1. Al5P3Sb2 in #160: MACE-MPA-0 (machine-learned potential) elastic constant C44 29.98 GPa
2. CoVS2Br2, two-dimensional (2D) nanosheet: PBE net moment 0.33 μB per atom
3. Li2TaAsO6 in #148: PET-OMat-S (machine-learned potential) elastic constant C44 135.0 GPa, Poisson's ratio (Hill average) 0.216, longitudinal speed of sound in a polycrystal 7.112 km/s, transverse speed of sound in a polycrystal 4.278 km/s, elastic Debye temperature 656.4 K
4. Ba3Ga3Si2TaO14 in P321: PBE (remark: doubtful) hole mass (harmonic mean over directions) 3.297 m_e
5. ZnO in #136: GW (G0W0@PBE) computed band gap 1.87 eV [expt.: ZnO (P63mc): band gap = 3.3 eV (298 K)]
6. FeCo2 in C2/m, -0.75% uniaxial strain along [001]: MEAM (force field) energy relative to the unstrained cell 0.716 meV/atom, uniaxial stress, positive in tension -2.696 GPa
7. ZrSiO4 in #216: RPBE volume 24.1 Å³ per atom [expt.: ZrSiO4 (I41/amd): volume = 10.91 Å³/atom (diffraction)]
8. Sn3CuO4 in #99: PBE+D3(BJ) density of states within about 0.2 eV of the Fermi level 0.220 states/eV per atom, spin polarisation near the Fermi level -0.21 %, largest spin moment on one atom 0.449 μB
9. AgAlMo2O8 in #3: MACE-MPA-0 (machine-learned potential) volume 11.7 Å³ per atom
10. MgCd2Se3 in #119: PBE (remark: doubtful) mean electronic relative permittivity 6.540
11. SiGeO4 in #1: PBEsol (remark: doubtful) energy relative to the P21 order -18.35 meV/atom
12. VMoO5 in #85, +3.6% [001]/[110] shear strain: PBEsol (remark: doubtful: the cells may differ in a second way, such as a distortion that only some of them made, so their differences needn't come from the stated change) density of states within about 0.4 eV of the Fermi level 0.251 states/eV per atom, spin polarisation near the Fermi level 22.95 %, largest spin moment on one atom 0.537 μB [expt.: unstrained VMoO5 (P4/n): ordered moment = 0.41 μB (for V, 2 K, neutron powder diffraction)]
13. V2Se3Te in Pmn21, on the lattice of Mo2Se3Te: LDA density of states within about 0.4 eV of the Fermi level 0.619 states/eV per atom, spin polarisation near the Fermi level -14.51 %, largest spin moment on one atom 0.812 μB
14. PbSi3 in P-4m2: PBEsol volume 24.1 Å³ per atom
15. 3C-SiC in #216, under biaxial strain of +1% in the (111) plane, other dimensions fixed: RPBE computed band gap 1.43 eV [expt.: unstrained SiC (β (cubic, 3C), F-43m): band gap = 2.3 eV]
16. RhCd2 in #123: WC energy of formation -0.13 eV per atom